Simulation summary

Formula & Space group & Case & experiment & Method & Remark & Result \\
\hline
hexagonal MoP & - & biaxial ε$_{∥}$ = +1.5%, (0001) plane & unstrained MoP (P-6m2): band gap = 0 eV (a metal, no gap) & DFT-HSE06 & - & theoretical band gap 0.00 eV \\
SrHfV$_{2}$O$_{8}$ & C2/m & - & - & DFT-r2SCAN & - & volume 15.3 Å³ per atom \\
Mg2HgZnTe4 & R3m & - & - & r2SCAN+D3(BJ) & - & volume 32.3 Å³ per atom \\
Mo2Cr3Fe & R-3m & +3% uniaxial strain along [11-20] & - & OFR2 & - & density of states within about 0.2 eV of the Fermi level 1.454 states/eV per atom; energy relative to the unstrained cell 8.892 meV/atom; uniaxial stress, positive in tension 7.599 GPa \\
TlBr2I & P63/mmc & - & - & DFT-r2SCAN & - & hole mass (harmonic mean over directions) 1.807 m_e \\
HfNb$_{2}$TaC$_{4}$ & Pmm2 & - & - & DFT-HSE06 & - & formation energy -0.80 eV per atom \\
TaWGeSi$_{3}$ & P4mm & - & - & DFT-r2SCAN & - & lattice constant a 3.266 Å; lattice constant c 8.064 Å; density 10.07 g/cm³; mean distance to the nearest neighbour 2.640 Å; mean distance from W to its 10 nearest neighbours 2.670 Å \\
Ba2YAu5S6 & C2/m & - & - & optB88-vdW & - & mean electron effective mass 0.42 electron masses \\
K$_{2}$TeBr$_{4}$I$_{2}$ & I4/m & - & - & DFT-HSE06 & - & lattice constant a 7.823 Å; lattice constant c 11.46 Å; density 3.691 g/cm³; mean distance to the nearest neighbour 2.934 Å \\
KLi$_{2}$F$_{3}$ & Immm & - & - & PET-MAD-S 1.6 (machine-learned potential) & - & lowest optical phonon at the zone centre (negative if imaginary) 133.9 cm⁻¹ \\
MnRh$_{2}$Al$_{3}$ & P4/mmm & - & - & DFT-HSE06 & doubtful & volume 13.7 Å³ per atom \\
TlFeB$_{2}$O$_{6}$ & R-3 & at the lattice parameters of InFeB$_{2}$O$_{6}$ & - & DSH & - & theoretical band gap 4.71 eV \\
1T-SiTe$_{2}$ & - & - & - & rVV10 & - & volume 28.7 Å³ per atom \\
TiZr$_{3}$SSe$_{7}$ & P3m1 & - & - & r2SCAN+D3(BJ) & - & theoretical band gap 0.31 eV \\
SrIn$_{2}$I$_{4}$ & C2/m & (010) plane strained biaxially by -2.4%, remaining dimensions unchanged & - & rVV10 & - & energy relative to the unstrained cell 5.041 meV/atom; mean in-plane stress, positive in tension -0.867 GPa \\
TiPtZn & P4mm & - & - & SOGGA & - & volume 14.5 Å³ per atom \\